Computed values

Calculations on Fe3CoB4 (Pm, no. 6) (uniaxially strained by -1% along [001]) with r2SCAN yield a volume of 7.9 Å³ per atom.
With PBE+U, we obtain for BiSbNi2O6 (R3, no. 146) a volume of 12.3 Å³ per atom.
Calculations on LuAuGe (P63mc, no. 186) (+1.5% [11-20] uniaxial strain, lateral dimensions fixed) with PET-OMat-S (machine-learned potential) yield an E_strain of 2.180 meV/atom and a uniaxial stress (+ tensile, − compressive) of 2.260 GPa.
With PBE, we obtain for IrAl5Cu (P-6m2, no. 187) ((0001)-plane biaxial strain: +4.5%) a mean biaxial stress (tension positive) of 4.886 GPa.
Calculations on HfMoN2 (P-6m2, no. 187) ([11-20], [0001] shear strain component = +2.25%) with PBEsol yield a mean density of states in a window of roughly ±0.2 eV centred on EF of 0.280 states/eV per atom, a Fermi-surface average of vF of 2.486 10⁵ m/s, an E_strain of 3.315 meV/atom and a shearing stress (τ) of 4.391 GPa.
With PET-MAD-S 1.6 (machine-learned potential), we obtain for orthorhombic PtSi (Pnma, no. 62) a volume of 15.2 Å³ per atom. Experimentally, it has a volume of 14.79 Å³/atom (diffraction).
Calculations on Ga2NP (P4/mmm, no. 123) with PET-MAD-S 1.6 (machine-learned potential) yield a formation energy from the elements of 0.29 eV per atom.
Calculations on Ga5AlP3As3 (Pmm2, no. 25) with PBEsol yield a lowest zone-center optical phonon frequency (negative if imaginary) of 58.32 cm-1.